Simulation summary

Au<sub>2</sub>InGaSe<sub>4</sub> (I-42m, no. 121) by PBEsol → V/N 25.6 Å3/atom
strontiofluorite (SrF<sub>2</sub>), started as fluorite by PET-OMAD-S (machine-learned potential) → V/N 15.9 Å3/atom; vs observed: volume = 16.26 Å³/atom (diffraction)
chalcopyrite BeGeN<sub>2</sub> by PBEsol → V/N 9.2 Å3/atom
Ta<sub>5</sub>W (P2/m, no. 10) by r2SCAN → V/N 17.6 Å3/atom
A15 Mo<sub>3</sub>Al (Pm-3n, no. 223) by vdW-DF-cx → V/N 14.9 Å3/atom
SrHOI (P6<sub>3</sub>mc, no. 186), -3% biaxial strain in the (0001) plane by r2SCAN → V/N 21.8 Å3/atom
WN (P-62m, no. 189) by SOGGA → V/N 10.7 Å3/atom; vs observed: WN (P-6m2): volume = 10.23 Å³/atom (diffraction)
MgTi<sub>5</sub> (P-6m2, no. 187), at 10 GPa by r2SCAN+D3(BJ)-ATM → V/N 16.3 Å3/atom
SrSiTeO<sub>6</sub> (P-6c2, no. 188) by mBEEF → V/N 12.9 Å3/atom
La<sub>3</sub>Y<sub>3</sub>InGa<sub>2</sub>Ge<sub>3</sub> (C2, no. 5), +3% biaxial strain in the (001) plane by r2SCAN+rVV10+SOC → V/N 27.1 Å3/atom
RbMg4P2As (P4/mmm) by r2SCAN+D3(BJ) → V/N 24.3 Å3/atom
Cs<sub>2</sub>CoS<sub>2</sub>F (P-3m1, no. 164), +0.75% uniaxial strain along [0001] by LDA → V/N 20.7 Å3/atom
InGaSbAs (Pm, no. 6) by r2SCAN → V/N 28.7 Å3/atom
NbRuRhAl (I-4m2, no. 119) by r2SCAN → V/N 14.7 Å3/atom
CSiGe<sub>2</sub> (Pmm2, no. 25) by HSE06 → V/N 15.8 Å3/atom
Pb<sub>4</sub>F<sub>4</sub>I<sub>3</sub>Br (I4mm, no. 107) by rVV10 → V/N 26.2 Å3/atom
TaNb<sub>3</sub>Cr<sub>8</sub> (P-4m2, no. 115) by PBEsol → V/N 13.5 Å3/atom
RbK3Na2As2 (P3m1, trigonal), ε_[11-20] = -1%, uniaxial by vdW-DF-cx → V/N 32.7 Å3/atom
Na2AgCl3 (Immm) by PBEsol+D3(BJ) → V/N 20.2 Å3/atom
AgTeF6 (Fm-3m), +1.6% biaxial strain in the (111) plane by HSE06 → V/N 20.9 Å3/atom
Cd<sub>3</sub>S<sub>2</sub>Se (Pmn2<sub>1</sub>, no. 31) by r2SCAN → V/N 26.5 Å3/atom
Ta<sub>4</sub>RhAu<sub>3</sub> (I4/mmm, no. 139) by HSE06 → V/N 16.7 Å3/atom
VCuAl (P4/nmm, no. 129) by r2SCAN → V/N 13.2 Å3/atom
Mg<sub>3</sub>AgGa<sub>2</sub>Al<sub>3</sub> (P-62m, no. 189) by SevenNet-0 (machine-learned potential) → V/N 18.9 Å3/atom